Computed values

BaBSe3 (P1, triclinic) / GGA-PBEsol / calculated band gap: 1.3 eV
Mn7S3Te4 (Imm2, orthorhombic), at the lattice parameters of Zn7S3Te4 / PBEsol+DMFT / calculated band gap: 0.3 eV
MnCo2Ge (Fm-3m, cubic), ε_[111] = +0.8%, uniaxial / HSE / calculated band gap: 0.0 eV; vs expt.: unstrained MnCo2Ge (L21 Heusler, Fm-3m): band gap 0 eV (metallic, no gap)
W7Ge (Pm-3, cubic) / HSE / calculated band gap: 0.0 eV
Zr2VMn (R-3m, rhombohedral), at the lattice parameters of Zr2VW / r²SCAN / calculated band gap: 0.0 eV
InBiSb2Se2Te4 (Pm, monoclinic) / rVV10 (remark: doubtful: the gap is so narrow that the bands may be crossed or inverted) / calculated band gap: 0.1 eV
CaZn2GaAl (C2) / r²SCAN / calculated band gap: 0.0 eV
SrTiNiAs2 (I-4m2, tetragonal) / SCAN+rVV10 / calculated band gap: 0.0 eV
Zr2TiRh (P4/mmm, tetragonal) / LDA / calculated band gap: 0.0 eV
Sc2Se2Te (R-3m, rhombohedral) / LDA / calculated band gap: 0.8 eV
ordered Mg0.4Cd0.6Te (R-3m, rhombohedral) / HSE / calculated band gap: 0.0 eV; vs expt.: Mg0.4Cd0.6Te (alloy, F-43m): band gap 2.35 eV (film, 5 K)
ordered TaZr0.5Ti0.5N2 (Cmmm, orthorhombic) / r²SCAN / calculated band gap: 0.0 eV
BaScF5 (P4/mmm, tetragonal) / B1WC / calculated band gap: 7.1 eV
zinc-blende Si0.5Ge0.5, (110) biaxial strain, ε_∥ = +2.4%, ε_⊥ = 0 / TPSSh / calculated band gap: 1.0 eV; vs expt.: Si0.5Ge0.5 (alloy, amorphous): optical gap 1.43 eV (film, hydrogenated a-Si,Ge:H, about 50 at.% Ge, magnetron sputtered, Tauc plot)
Y3Si (Pm-3m, cubic) / HSE / calculated band gap: 0.0 eV
Ba8PdPtP2 (C2/m) / HSE / calculated band gap: 0.0 eV
ordered Mg0.25Zn0.75Se (Pm, monoclinic) / GW (G₀W₀@HSE06) / calculated band gap: 3.2 eV
ordered Ge0.3Si0.7 (Imm2, orthorhombic), at the lattice parameters of Sn3Si7 / HSE / calculated band gap: 1.1 eV; vs expt.: Ge0.3Si0.7 (alloy, amorphous): optical gap 1.55 eV (film, hydrogenated (a-Si1-xGex:H), glow discharge)
PbZn3Se3Te (R3m) / HSE / calculated band gap: 0.7 eV
ordered Mg0.5Zn0.5O (P4/mmm, tetragonal), at p = 5 GPa / DD-r2SCANH / calculated band gap: 4.7 eV; vs expt.: Mg0.5Zn0.5O (alloy, P63mc): band gap 4.5 eV (film)
V2B3 (Cmcm), +2% uniaxial strain along [100] / LDA / calculated band gap: 0.0 eV
Tl2HgSiSe4 (I-42m), +2.4% shear strain between [110] and [001] / DD-RSH-CAM / calculated band gap: 1.6 eV
Cs2Mg2Si2O7 (P-31m) / PBE0 / calculated band gap: 6.9 eV
germanium monotelluride (Cmcm, orthorhombic) / HSE06+D3(BJ) / calculated band gap: 0.0 eV; vs expt.: GeTe (R3m): optical gap 0.8 eV (crystalline, approximate absorption edge, probably Burstein-shifted above the true gap)